EAM (force field) run on Mo2Co3Cu (space group P-6m2) finished: mean atomic volume = 13 Å³ per atom
DFT-r2SCAN run on BeZnTe2 (space group Pmn21) finished: mean atomic volume = 25 Å³ per atom
PET-OMAD-S (machine-learned potential) run on B2PAs (space group I-42d) finished: mean atomic volume = 13 Å³ per atom
DFT-PBEsol run on Cd-La-Zn-In compound CdLaZnIn2 (space group I4mm, tetragonal) finished: mean atomic volume = 24 Å³ per atom
DFT-PBEsol run on Li2InCl3 (lithium indium chloride) (space group Immm, orthorhombic) finished: mean atomic volume = 22 Å³ per atom
r2SCAN+D3(BJ)-ATM run on YAl3O6 (yttrium aluminum oxide) (space group R-3, rhombohedral) finished: mean atomic volume = 10 Å³ per atom
DFT-HSE06 run on Sc-Pd-Cu compound Sc2PdCu2 (space group I4/mmm, tetragonal) finished: mean atomic volume = 16 Å³ per atom
DFT-PBEsol run on 6H-ZnS (space group P63mc), at 1.5 GPa finished: mean atomic volume = 19 Å³ per atom [experimental value: ZnS (8-layer polytype, P63mc) at ambient pressure: volume 19.71 Å³/atom (diffraction)]
mBEEF run on ordered Cs0.5K0.5AuSe (space group Amm2, orthorhombic) finished: mean atomic volume = 36 Å³ per atom
DFT (LDA) run on InAlO3 (indium aluminum oxide) (space group R3m, rhombohedral), at p = 6 GPa finished: mean atomic volume = 10 Å³ per atom
r2SCAN+D3(BJ) run on SnPtS2Se2 (space group P-3m1), +1% biaxial strain in the (0001) plane finished: mean atomic volume = 23 Å³ per atom
DFT (LDA) run on MgNi2Al (space group P4/mmm) finished: mean atomic volume = 12 Å³ per atom